Simulation summary

Al4HfZrC5 [R3m], +3% biaxial strain in the (0001) plane by PBEsol -> average volume per atom 12.4 Å³/atom
ordered TiSe<sub>1.5</sub>Te<sub>0.5</sub> [P3m1, no. 156] by PBE+D3(BJ) -> average volume per atom 22.3 Å³/atom
vacancy-ordered double perovskite cesium titanium(IV) chloride by AM05 -> average volume per atom 32.2 Å³/atom; vs experiment: volume 29.64 Å³/atom (diffraction)
Sr<sub>2</sub>PH [P3m1, no. 156] by PBE -> average volume per atom 29.9 Å³/atom
skutterudite NiSb<sub>3</sub> by PBEsol -> average volume per atom 23.6 Å³/atom
YScLi<sub>2</sub>S<sub>4</sub> [C2/m, no. 12] by r²SCAN -> average volume per atom 19.1 Å³/atom
alpha-ThSi2-type lanthanum disilicide [I4<sub>1</sub>/amd, no. 141] by PBE -> average volume per atom 21.7 Å³/atom
TaNb<sub>2</sub>TiC<sub>4</sub> [P2/m, no. 10], +1.2% axial strain in the [010] direction by PBEsol -> average volume per atom 10.8 Å³/atom
HfZr2TiN4 [Pmm2], -3% biaxial strain in the (001) plane by MACE-MPA-0 (machine-learned potential) -> average volume per atom 11.1 Å³/atom
PbCdI4 [R-3m] by PBE+D3(BJ) -> average volume per atom 38.4 Å³/atom
berlinite aluminum orthophosphate [P3<sub>1</sub>21, no. 152] by PET-OMat-S (machine-learned potential) -> average volume per atom 13.7 Å³/atom; vs experiment: volume 12.88 Å³/atom (298 K, diffraction)
Ti<sub>4</sub>Co<sub>2</sub>Si<sub>2</sub>Ge<sub>3</sub> [Ibam, no. 72] by PBE -> average volume per atom 14.2 Å³/atom
KF [Fm-3m] by PET-OMat-S (machine-learned potential) -> average volume per atom 19.9 Å³/atom; vs experiment: volume 19.11 Å³/atom (diffraction)
Pd<sub>3</sub>Co<sub>5</sub> [Pm, no. 6], (100) plane strained biaxially by -1% by PBEsol -> average volume per atom 12.0 Å³/atom
CoRe<sub>6</sub>Mo [P-6m2, no. 187], (11-20) plane strained biaxially by +2% by PBEsol -> average volume per atom 14.5 Å³/atom
VCrNaO<sub>4</sub> [Pnma, no. 62] by PBE+U -> average volume per atom 10.5 Å³/atom
PtCo [Pm-3m, no. 221] by PBEsol -> average volume per atom 13.1 Å³/atom; vs experiment: PtCo (P4/mmm): volume 13.34 Å³/atom (diffraction)
SnBaO<sub>2</sub> [P4mm, no. 99], (001) plane strained biaxially by -2.25% by LDA (remark: doubtful: it relaxed to a cell whose proportions differ from the given one's by over 8%) -> average volume per atom 17.3 Å³/atom
TiIrO4 [P21/c], -0.5% uniaxial strain along [001] by PET-OMat-S (machine-learned potential) -> average volume per atom 10.9 Å³/atom
TbLuTe<sub>2</sub> [R-3m, no. 166] by PBEsol -> average volume per atom 27.6 Å³/atom
caesium hexafluoronickelate(IV) [Fm-3m, no. 225] by PBE -> average volume per atom 20.8 Å³/atom
CrV [Pm-3m, no. 221] by PET-OMat-S (machine-learned potential) -> average volume per atom 12.4 Å³/atom
InGa2AlSb4 [R3m], +1% biaxial strain in the (11-20) plane by PBE+D3 -> average volume per atom 31.9 Å³/atom
WTaTi [Imma, no. 74], -3.6% axial strain in the [001] direction by PBEsol -> average volume per atom 16.5 Å³/atom
ordered WGe<sub>0.5</sub>Si<sub>0.5</sub>O<sub>4</sub> [Cmm2, no. 35] by PBEsol -> average volume per atom 9.8 Å³/atom
Janus SnSSe by r2SCAN+D3(BJ) -> average volume per atom 24.5 Å³/atom
ZrSi<sub>2</sub>O<sub>6</sub> [C222, no. 21], (001) plane strained biaxially by +2.4% by rigid-ion Morse (force field) -> average volume per atom 17.9 Å³/atom
IrTiSi<sub>2</sub> [P4/mmm, no. 123] by PBEsol -> average volume per atom 13.6 Å³/atom
TaGe [F-43m, no. 216] by PET-MAD-S 1.6 (machine-learned potential) -> average volume per atom 24.5 Å³/atom
IrAl3 [Pmm2] by r2SCAN+rVV10 -> average volume per atom 14.3 Å³/atom
Co<sub>3</sub>Y [R-3m, no. 166], (0001) plane strained biaxially by -2.4% by PBEsol -> average volume per atom 13.4 Å³/atom; vs experiment: unstrained Co3Y (R-3m): volume 14.77 Å³/atom (diffraction)
AgGaSeS [I212121] by r²SCAN -> average volume per atom 23.1 Å³/atom